DFT results

Formula & Space group & System & Functional & Result & lab value \\
\hline
zinc-blende CdTe & F-43m & - & PBE & hole effective mass (harmonic mean over directions) 0.139 m_e; GH 13.81 GPa; VRH Young's modulus 36.73 GPa; C11 47.13 GPa; C12 30.23 GPa & hole mass 0.72 mₑ (of the heavy hole), shear modulus 14.2 GPa, Young's modulus 37.3 GPa, C11 53.8 GPa (zinc blende, 298 K), C12 36.5 GPa (cubic, single crystal, 300 K, ultrasonic or resonance frequency) \\
Mn2Cu3Ni3 & P4mm, No. 99 & cell parameters taken from Mn2Pt3Ni3 & LDA & magnetic moment per atom 1.14 Bohr magnetons per atom & - \\